{"formula": "MgY2", "sg": "I4/mmm", "xc": "PET-OMat-S (machine-learned potential)", "atomic volume [A^3/atom]": 29.1}
{"formula": "Ca2OS", "sg": "Pmma", "xc": "DFT-r2SCAN", "atomic volume [A^3/atom]": 18.4}
{"formula": "Bi2Pb7", "sg": "P-31m", "case": "-2.4% equibiaxial strain in (0001)", "xc": "r²SCAN+SOC", "atomic volume [A^3/atom]": 31.5}
{"formula": "Ga2NTi6", "sg": "Fm-3m", "xc": "DFT-r2SCAN", "atomic volume [A^3/atom]": 14.8}
{"formula": "B2CaPb2Se6", "sg": "C2/m", "xc": "DFT-HSE06", "atomic volume [A^3/atom]": 27.8}
{"formula": "C4H12F4O2Se2Sn2", "sg": "P-1", "xc": "rVV10", "atomic volume [A^3/atom]": 11.9}
{"formula": "wurtzite CdTe", "sg": "P63mc", "experimental value": "CdTe (F-43m): volume 34.01 Å³/atom (diffraction)", "xc": "r²SCAN+rVV10", "atomic volume [A^3/atom]": 34.8}
{"formula": "Ni2O7Y2", "sg": "Fd-3m", "xc": "BEEF-vdW", "atomic volume [A^3/atom]": 11.2}
{"formula": "Ni7RuSi8", "sg": "Cm", "xc": "DFT-r2SCAN", "atomic volume [A^3/atom]": 12.2}
{"formula": "Pb5S6Sn", "sg": "P2/m", "xc": "DFT-r2SCAN", "atomic volume [A^3/atom]": 26.3}
{"formula": "NbMoCr2C2", "sg": "Pm", "xc": "rMS-RPBEl", "atomic volume [A^3/atom]": 11.5}
{"formula": "AgAuSc", "sg": "I4mm", "xc": "DFT (LDA)", "atomic volume [A^3/atom]": 17.4}
{"formula": "Eu2Zn7Al", "sg": "P-4m2", "case": "+1% uniaxial strain along [110]", "xc": "DFT-r2SCAN", "atomic volume [A^3/atom]": 19.2}
{"formula": "ordered GaTe0.5Se0.5", "sg": "P-6m2", "xc": "SCAN+rVV10", "atomic volume [A^3/atom]": 27.7}
{"formula": "AuPtSe2", "sg": "P2/m", "xc": "DFT-PBEsol", "atomic volume [A^3/atom]": 21.8}
{"formula": "CuZnGa2", "sg": "Cmcm", "case": "-3% biaxial strain in the (010) plane", "xc": "HSE12+SOC", "atomic volume [A^3/atom]": 15.2}
{"formula": "FePd6Ru", "sg": "P4/mmm", "xc": "MACE-MPA-0 (machine-learned potential)", "atomic volume [A^3/atom]": 14.9}
{"formula": "FeMo4W5", "sg": "P4/mmm", "xc": "DFT-PBEsol", "atomic volume [A^3/atom]": 15.1}
{"formula": "ZnCu7", "sg": "Fm-3m", "xc": "GFN1-xTB (tight binding)", "atomic volume [A^3/atom]": 14.4}
{"formula": "Al3NiPt2", "sg": "P-4m2", "case": "at p = 16 GPa", "xc": "PET-OMat-S (machine-learned potential)", "atomic volume [A^3/atom]": 15.3}
{"formula": "Ag2As2CaLi2", "sg": "R-3m", "xc": "PET-MAD-S 1.6 (machine-learned potential)", "atomic volume [A^3/atom]": 18.8}
{"formula": "Cs2S5", "sg": "C2/m", "experimental value": "Cs2S5 (P212121): volume 31.99 Å³/atom (diffraction)", "xc": "DFT-HSE06", "atomic volume [A^3/atom]": 30.4}
{"formula": "CaAg2PbSSe3", "sg": "P1", "case": "at 0.5 GPa", "xc": "PET-MAD-S 1.6 (machine-learned potential)", "atomic volume [A^3/atom]": 25.4}
{"formula": "BaCu2O2", "sg": "I41/amd", "experimental value": "volume 16.48 Å³/atom (diffraction)", "xc": "optB88-vdW", "atomic volume [A^3/atom]": 16.6}